MgTa2C (P-3m1) / r2SCAN / V/N 15.7 Å^3/atom
KNbTe2 (P63/mmc) / r²SCAN+rVV10 / V/N 27.9 Å^3/atom
LiSn2As2 (R-3m) / r²SCAN+rVV10 / V/N 23.3 Å^3/atom
RbAuCl4 (C2/c), (10-1) surface / r²SCAN+rVV10 / surface formation energy 0.18 J/m²
LiGaO2 (Pnma) / HSE06 / calculated E_gap 5.59 eV; vs measured: LiGaO2 (Pna21): optical gap 5.6 eV (at an unstated temperature, on a sample made by ion exchange)
CsCdAs (P63/mmc) / r²SCAN+rVV10 / bulk modulus K 30 GPa
CsSc6Sb2Te7 (P-31m) / r²SCAN+rVV10 / bulk modulus K 22 GPa
CoSnTe (Pbca) / r2SCAN / mass density 8.33 g/cc / energy relative to the most stable decomposition products 112 meV per atom / cohesion energy 3.50 eV per atom